DFT results

We ran DFT (LDA) on BiAgCa (P6_3mc) (under 2 GPa) and found that its volume is 24 Å³ per atom.
When OsCrNb4B4 (P4/m) is calculated with DFT-PBEsol, the volume is 11 Å³ per atom.
We ran DFT-r2SCAN on In2Al5As6Sb (R3m) and found that its volume is 25 Å³ per atom.
We ran DFT-HSE06 on UNa2F8 (I4/mmm) and found that its volume is 15 Å³ per atom.
When Cd3Hg2S3Te2 (I-4m2) is calculated with DFT-HSE06, the volume is 29 Å³ per atom.
We ran DFT-PBEsol on YbCs2BrCl3 (Cmmm) and found that its volume is 35 Å³ per atom.
We ran EAM (force field) on Mo2Ta5 (C2/m) and found that its volume is 17 Å³ per atom.
We ran PET-OMat-S+D3(BJ) (machine-learned potential) on MgCa4Te5 (R-3m) (under 6 GPa) and found that its volume is 27 Å³ per atom.
When Fe3Mn5 (Cmmm) is calculated with DFT-PBEsol (remark: doubtful), the volume is 10 Å³ per atom.
We ran DFT-r2SCAN on Pb3Te2Br2 (C2/m) and found that its volume is 38 Å³ per atom.
We ran DFT-PBEsol on SnC (R3m) and found that its volume is 16 Å³ per atom.
We ran DFT (LDA) on PdMn (P4/mmm) and found that its volume is 13 Å³ per atom. Experimentally, it has a volume of 14.84 Å³/atom (diffraction).